Computed values

Zn4MgS2Se3 [#160] by HSE06 -> calculated energy band gap 2.56 eV
GaZnBaSi2 [#119] by r²SCAN -> calculated energy band gap 0.00 eV
Lu3NbO7 [Cmcm] by PBEsol -> calculated energy band gap 2.70 eV; vs experiment: Lu3NbO7 (alloy, Fm-3m): band gap 3.8 eV (absorption edge in optical transmission)
GaNiW [#189] by LDA -> calculated energy band gap 0.00 eV
GeSSe [#156], at the lattice parameters of HfSSe by HSE06+D3(BJ) -> calculated energy band gap 0.72 eV
HfLi2Cl6 [#148], -3% uniaxial deformation along [11-20] by LDA (VWN) -> calculated energy band gap 3.98 eV
ZnHg2CdTe4 [#160] by HSE06 -> calculated energy band gap 0.58 eV
Ba2YZrO6 [C2/m], -1.2% biaxial strain in the (001) plane by HSE06 -> calculated energy band gap 0.00 eV
ordered Hf0.5Zr0.5O2 [#7], +0.5% (001) biaxial strain by HSE06 -> calculated energy band gap 5.54 eV
SnZnZr4C2 [#187] by HSE06 -> calculated energy band gap 0.00 eV
Al2GaAs2Sb [#119], at 6 gigapascals by TASK -> calculated energy band gap 1.91 eV
GaAgMg2S4 [#121] by PBE0 -> calculated energy band gap 3.97 eV